{"formula": "KOs₂O₆", "sg": "Fd3̄m, no. 227", "xc": "rVV10", "lattice constant a [Å]": 10.229, "experiment": "a = 10.099 Å (β-pyrochlore)"}
{"formula": "scheelite CaWO₄", "xc": "rev-vdW-DF2", "volume [Å³ per atom]": 13.0, "experiment": "volume = 13.04 Å³/atom (298 K, diffraction)"}
{"formula": "olivine-type LiNiPO₄", "xc": "revPBE", "spin moment of Ni [μB]": 1.58, "experiment": "ordered moment = 2.2 μB (olivine, for Ni)"}
{"formula": "Tl₂Te", "sg": "C2/c, no. 15", "xc": "AM05", "calculated band gap [eV]": 0.46}
{"formula": "rutile NiF2", "sg": "P42/mnm", "case": "on the r2SCAN+U structure", "xc": "RPA", "remark": "from ferromagnetic fcc Ni and F₂ molecules", "energy of formation [eV per atom]": -2.13, "experiment": "formation enthalpy = -651.5 kJ/mol (298 K)"}
{"formula": "Ruddlesden–Popper Sr₃Ti₂O₇", "xc": "revPBE+D3", "energy of formation [eV per atom]": -3.10}
{"formula": "Co₂SiO₄", "sg": "Pnma, no. 62", "xc": "PBE+D3", "remark": "D3 may have made this false", "spin moment of Co [μB]": 2.44, "experiment": "ordered moment = 3.37 μB (olivine, single crystal, for Co, 2.5 K, Co2 site (x,1/4,z), total moment, single-crystal neutron diffraction)"}
{"formula": "VCo₃", "sg": "P6₃/mmc, no. 194", "xc": "HSEsol", "lattice constant a [Å]": 5.064, "lattice constant c [Å]": 12.755, "experiment": "a = 5.032, c = 12.27 Å (diffraction)"}
{"formula": "Tl₂CeP₂S₇", "sg": "P2₁/c, no. 14", "case": "structure relaxed with r2SCAN+rVV10", "xc": "mTASK", "calculated band gap [eV]": 1.03}
{"formula": "alpha-Sn", "xc": "SCAN", "remark": "the same as without the splitting, since it has no polar mode", "highest phonon at Γ with LO-TO splitting [cm⁻¹]": 182, "experiment": "zone-centre LO phonon = 197 cm⁻¹ (α-Sn, diamond structure, degenerate with TO)"}
{"formula": "perovskite NdScO₃", "xc": "r2SCAN", "isotropic shear modulus [GPa]": 88.6, "isotropic Poisson's ratio": 0.282, "elastic constant C44 [GPa]": 90.3}
{"formula": "Ba₂CuTeO₆", "sg": "C2/m, no. 12", "case": "at the r²SCAN equilibrium geometry", "xc": "HSE06", "calculated band gap [eV]": 3.50}
{"formula": "CuAu-type NbIr", "xc": "rev-vdW-DF2", "volume [Å³ per atom]": 15.8, "experiment": "volume = 15.67 Å³/atom (diffraction)"}
{"formula": "PtCu₃", "sg": "Pm3̄m, no. 221", "xc": "PBEsol", "energy of formation [eV per atom]": -0.13, "experiment": "formation enthalpy = -43.19 kJ/mol (powder, direct synthesis calorimetry)"}
{"formula": "H-phase Ti₂CS", "xc": "revTPSS", "longitudinal speed of sound [km/s]": 8.97, "transverse speed of sound [km/s]": 5.51, "Debye temperature [K]": 781, "experiment": "longitudinal speed of sound = 8.2 km/s (hexagonal 211 MAX phase, ceramic, 300 K, ultrasonic echo-pulse), transverse speed of sound = 5200 m/s (polycrystal), Debye temperature = 765 K (hexagonal 211 MAX phase, ceramic, calorimetric, specific heat)"}
{"formula": "cementite (Fe3C)", "sg": "Pnma", "xc": "revPBE+D3", "volume [Å³ per atom]": 9.2, "experiment": "volume = 9.68 Å³/atom (200 K, diffraction)"}
{"formula": "B2 TiNi", "sg": "Pm-3m", "xc": "PBEsol", "bulk modulus [GPa]": 177, "experiment": "bulk modulus = 140 GPa (B2)"}
{"formula": "stephanite (Ag₅SbS₄)", "xc": "revPBE+D3", "energy of formation [eV per atom]": -0.11}
{"formula": "B3 AlP", "xc": "B3LYP", "lattice constant a [Å]": 5.518, "experiment": "a = 5.462 Å (zincblende, 300 K)"}
{"formula": "monoclinic Cu₂GeS₃", "sg": "Cc, no. 9", "xc": "rVV10", "isotropic shear modulus [GPa]": 31.3, "isotropic Young's modulus [GPa]": 81.8, "isotropic Poisson's ratio": 0.308, "elastic constant C11 [GPa]": 125, "elastic constant C12 [GPa]": 48.9, "elastic constant C13 [GPa]": 41.6}
{"formula": "c-BAs", "xc": "BLYP", "static permittivity": 9.8}
{"formula": "TiRh", "sg": "P4/mmm, no. 123", "xc": "revPBE+D3", "volume [Å³ per atom]": 14.2, "experiment": "volume = 14.95 Å³/atom (diffraction)"}
{"formula": "9R-BaRuO3", "sg": "R-3m", "xc": "PBEsol", "energy of formation [eV per atom]": -1.91}
{"formula": "C15 TaCo₂", "sg": "Fd3̄m, no. 227", "xc": "HSE06", "spin moment of Co [μB]": 1.94}